First-principles data

| Compound | Space group | Case | experimental value | Functional | Remark | Result |
|---|---|---|---|---|---|---|
| NTe2O | P-1 | - | - | GGA-PBEsol | doubtful: it includes the strain energy of another functional's geometry | E_form 0.18 eV/atom |
| L12-ordered Ni3Co | - | under biaxial strain of +1.6% in the (001) plane | unstrained Ni3Co (alloy, Fm-3m): ordered moment = 1.9 μB (for Co, neutron diffuse scattering) | HSE | doubtful: the cells may be in different spin or electronic states, so their differences needn't come from the stated change | electronic density of states near the Fermi level (within about 0.2 eV) 0.326 states/eV per atom; spin polarization ratio near the Fermi energy -41.23 %; maximum site-projected spin moment 2.335 μB; energy difference ΔE with respect to the unstrained lattice 47.08 meV per atom; direction-averaged in-plane stress σip (positive for tension) -2.144 GPa |
| Sc2YN3 | Pmmn | - | - | GGA-PBEsol | - | calculated density 4.994 g/cm³; average nearest-neighbour interatomic distance 2.264 Å; a 3.245 Å; lattice constant b 4.629 Å; lattice parameter c 9.778 Å; average of the 6 shortest interatomic distances from the Y site 2.362 Å |
| K2CdSiS3Te | Cm | - | - | DFT-LDA | - | electron band mass 0.24 mₑ |